rhombohedral Al2GaInO6 [R3], (0001) plane strained biaxially by +1.6%
functional: HSE06@PBE
calculated minimum direct energy gap: 4.455 eV

cubic NbTaNa2O6 [Fm-3m], ε_[110] = -1%, uniaxial
functional: BLYP
calculated minimum direct energy gap: 1.868 eV

orthorhombic SiC3 [Imm2], in the unit cell of GeC3
functional: GGA-PBE
calculated minimum direct energy gap: 1.104 eV

NaBiHf2O6 [Fm-3m]
functional: GGA-PBEsol
calculated minimum direct energy gap: 1.011 eV

trigonal AlBN2 [P3m1], shear strain of +2.25% between the [1-100] and [11-20] directions
functional: GW (G0W0@PBE)
calculated minimum direct energy gap: 6.441 eV

monoclinic Al3Ga5N8 [Cm], (001) plane strained biaxially by -1.2%
functional: GGA-PBE
calculated minimum direct energy gap: 2.613 eV

orthorhombic Hf2GeSiO8 [Pmmm], in the unit cell of Pb2GeSiO8
functional: GGA-PBE
calculated minimum direct energy gap: 0.514 eV

Pb2Hg3SiCl18, two-dimensional crystal
functional: HSE06@PBE
calculated minimum direct energy gap: 2.511 eV

hexagonal GaP
functional: GGA-PBE
calculated minimum direct energy gap: 1.269 eV
experiment: GaP (P63mc): band gap = 2.19 eV (nanostructure, film, 10 K, photoluminescence excitation)

CdI2-type HfS2, (0001) plane strained biaxially by +1.6%
functional: GW (G0W0@LDA)
calculated minimum direct energy gap: 2.865 eV

tetragonal Sc2YLaO6 [P4/mmm], in the unit cell of LaYFe2O6
functional: GGA-PBEsol
calculated minimum direct energy gap: 2.436 eV

scheelite SrWO4 [I41/a], -4.5% biaxial strain in the (001) plane
functional: r²SCAN
calculated minimum direct energy gap: 4.981 eV

monoclinic ZnNa2SiO4 [Pc], (001) plane strained biaxially by -2.4%
functional: GGA-PBE
calculated minimum direct energy gap: 3.454 eV

h-BN [P6_3/mmc], +3% [1-100] uniaxial strain, lateral dimensions fixed
functional: HSE06
calculated minimum direct energy gap: 4.666 eV
experiment: BN (hexagonal layered, P63/mmc): smallest direct gap = 6.36 eV (film, 300 K, photocurrent excitation spectroscopy)

trigonal SnSi5 [P3m1], (0001) plane strained biaxially by +1%
functional: GGA-PBEsol
calculated minimum direct energy gap: 0.277 eV

perovskite-type RbNbO3 [Amm2], -4.5% biaxial strain in the (001) plane, other dimensions held
functional: HSE06
calculated minimum direct energy gap: 4.023 eV

trigonal Al3GaN4 [P3m1], ε_[0001] = -1.6%, uniaxial
functional: HSE06@PBE
calculated minimum direct energy gap: 4.851 eV
experiment: Al0.75Ga0.25N (alloy, wurtzite, P63mc): band gap = 5.25 eV (film, 300 K, deep-UV photoluminescence)

monoclinic SnGeSi2O8 [C2], under biaxial strain of +2% in the (010) plane, other dimensions fixed
functional: PBE0@PBE
calculated minimum direct energy gap: 6.127 eV

orthorhombic Si2N2O [Cmc2_1], ε_[100] = +1%, uniaxial
functional: SCAN
calculated minimum direct energy gap: 5.292 eV

cubic InAl3N4 [Pm-3m], ε_[110] = -1%, uniaxial
functional: LDA
calculated minimum direct energy gap: 3.333 eV

trigonal AlGaSb2 [P3m1]
functional: r²SCAN
calculated minimum direct energy gap: 0.644 eV

trigonal Sn2TiSiO8 [P3m1]
functional: PBE0
calculated minimum direct energy gap: 5.617 eV

laurite (RuS2), pressurized to 9 GPa
functional: B3LYP
calculated minimum direct energy gap: 2.642 eV
experiment: RuS2 (Pa-3) at ambient pressure: smallest direct gap = 1.85 eV

trigonal Zn2SSe [P3m1]
functional: BLYP
calculated minimum direct energy gap: 1.203 eV